{"compound": "ZrAg₅", "space_group": "F4̄3m", "method": "PET-OMat-S (machine-learned potential)", "cell volume per atom [Å^3/atom]": 18.8}
{"compound": "SnO", "space_group": "Cmc2₁", "method": "rev-vdW-DF2", "cell volume per atom [Å^3/atom]": 18.0, "observed": "volume = 19.88 Å³/atom (diffraction)"}
{"compound": "CdF2", "space_group": "P6222", "method": "PBEsol+D3(BJ)", "remark": "doubtful: it relaxed to a cell whose proportions differ from the given one's by over 8%", "cell volume per atom [Å^3/atom]": 30.0, "observed": "CdF2 (Fm-3m): volume = 13.03 Å³/atom (diffraction)"}
{"compound": "GaY₂BSb₄", "space_group": "Pm", "method": "PET-MAD-S 1.6 (machine-learned potential)", "cell volume per atom [Å^3/atom]": 27.3}
{"compound": "TaMo₂N₃", "space_group": "P3̄m1", "method": "DFT (r2SCAN)", "cell volume per atom [Å^3/atom]": 10.4}
{"compound": "CdPbSTe", "space_group": "R3m", "method": "DFT-PBEsol", "cell volume per atom [Å^3/atom]": 26.2}
{"compound": "AuSn", "space_group": "R-3m", "method": "PBE+D3", "cell volume per atom [Å^3/atom]": 22.5, "observed": "AuSn (P63/mmc): volume = 22.35 Å³/atom (diffraction)"}
{"compound": "VTaC₂", "space_group": "R3̄m", "system": "+1.5% uniaxial deformation along [0001]", "method": "DFT-PBEsol", "cell volume per atom [Å^3/atom]": 10.0}